Q: What does MACE-MPA-0 (machine-learned potential) give for LaGdO2S (space group #156) (-1.5% axial strain in the [11-20] direction)?
A: The volume is 18.5 Å³ per atom.

Q: What does DFT (LDA) give for cubic PbTiO3 (space group #221)?
A: The hole mass (harmonic mean over directions) is 0.423 m_e.

Q: What does PET-MAD-S 1.6 (machine-learned potential) give for Ga5P2As3 (space group #44)?
A: The formation energy is -0.47 eV per atom.

Measurements on CrSBr (orthorhombic layered van der Waals, Pmmn) find a saturation moment per atom of 0.9167 μB (single crystal, in a saturating field, magnetization).
Task: estimate the optB88-vdW result for CrSBr (space group Pmmn) (spins alternating (110) planes).
Answer: net magnetic moment 0.00 μB per atom

Q: What does DFT (r2SCAN) give for WSiC2 (space group #156) (P3m1 ordered phase, 38% dissimilar pairs)?
A: The calculated band gap is 0.00 eV.

Task: estimate the DFT (PBEsol) result for SrAl2B2O7 (space group R32) (on the lattice of BaAl2B2O7).
Answer: mean electron effective mass 0.53 electron masses

Task: estimate the AM05 result for Zr2Nb3C2N3 (space group #160) (under 12 GPa).
Answer: calculated band gap 0.00 eV

Task: estimate the DFT (PBE) result for Sc2CO (space group #187).
Answer: formation energy -1.79 eV per atom

In the lab, unstrained Ru2Si3 (P-4c2) shows a volume of 13.47 Å³/atom (diffraction).
Task: estimate the SevenNet-l3i5 (machine-learned potential) result for tetragonal Ru2Si3 (under biaxial strain of -0.75% in the (001) plane).
Answer: volume 13.9 Å³ per atom

Q: What does DFT (PBEsol) give for La2CdMoO6 (space group R-3) (-2% biaxial strain in the (0001) plane)?
A: The volume is 13.4 Å³ per atom.

Q: What does RPBE give for PdCoGeSi (space group Pm)?
A: The density of states within about 0.2 eV of the Fermi level is 0.318 states/eV per atom.

When Cu3N (cubic anti-ReO3, Pm-3m) is measured, the highest zone-centre phonon is 629.1 cm⁻¹ (film, FTIR reflectivity and transmissivity).
Task: estimate the AM05 result for Cu3N (space group Pm-3m) (remark: without LO-TO splitting).
Answer: highest zone-center phonon frequency 676 cm⁻¹